SiSeS in P21, monoclinic / HSE06+D3 / theoretical energy band gap 3.76 eV
ZnHfO3 in R-3 / PBE0 / theoretical energy band gap 6.46 eV
SrTiO3 in P21/m, monoclinic, +1.5% [001] uniaxial strain / AM05 / theoretical energy band gap 3.92 eV [lab value: unstrained SrTiO3 (Pm-3m): band gap = 3.22 eV (ellipsometry)]
CaLaRhNi in Amm2, orthorhombic / sX-LDA / theoretical energy band gap 0.00 eV
ZrPt2S2Te4 in P3m1, trigonal, 1.5 GPa / HSE06 / theoretical energy band gap 0.00 eV
Cu2ZnSnSe3S in Cm, monoclinic / BEEF-vdW / theoretical energy band gap 0.00 eV [lab value: Cu2ZnSn(S0.25Se0.75)4 (alloy, kesterite, I-4): optical gap = 1.1 eV (film, solar cell absorber, S/(S+Se) ratio by EDS, external quantum efficiency)]
CdV4GaC2 in P-6m2, hexagonal / HSE06 / theoretical energy band gap 0.00 eV
wurtzite-stannite MnCu2SiS4 / TASK / theoretical energy band gap 1.94 eV
Cs2CaMgSb2 in P-4m2, tetragonal / r²SCAN0 / theoretical energy band gap 2.62 eV
BaMg2AgIn in I4mm, tetragonal / HISS+SOC / theoretical energy band gap 0.00 eV
Cs2CaCdSb2 in P-4m2, tetragonal / N12 / theoretical energy band gap 0.69 eV
ordered Cd0.25Hg0.25Zn0.5S in I-42m, tetragonal, in the MgHgZn2S4 lattice / EV93 / theoretical energy band gap 1.72 eV
ordered HgGa0.5Al0.5 in C2/m, monoclinic / r2SCAN / theoretical energy band gap 0.00 eV
Zr6CO5 in P4/mmm / WC / theoretical energy band gap 0.00 eV
orthorhombic perovskite KNbO3 / GW (G₀W₀@r²SCAN) / theoretical energy band gap 3.50 eV
Al7NAs6 in R3 / PBEsol+D3(BJ) / theoretical energy band gap 1.18 eV
Sr2HgO2Cl2 in C2/m, monoclinic, -1% isotropic strain within the (001) plane / B3PW91 / theoretical energy band gap 5.33 eV
ordered Sc0.5Ga0.5N in P-3m1, trigonal, in the ScAlN2 lattice / HSE06 / theoretical energy band gap 1.48 eV
SrPt4Ag in F-43m, cubic, in the CaPt4Ag lattice / HSE06 / theoretical energy band gap 0.00 eV
Cd5Sn3Se8 in R-3m, rhombohedral, -1.5% isotropic strain within the (0001) plane / LDA / theoretical energy band gap 0.00 eV
LuScCCl2 in P2/m, monoclinic / LDA / theoretical energy band gap 0.63 eV
ordered MgGe2TeS0.5Se1.5 in Cm, monoclinic / HSE06 / theoretical energy band gap 0.64 eV
RbLiZnO2 in I-4m2, tetragonal / B3PW91 / theoretical energy band gap 4.18 eV
ordered Sc0.25Ga0.25Al0.5N in Pmm2, orthorhombic, +4.5% isotropic strain within the (001) plane / HSE06 / theoretical energy band gap 3.72 eV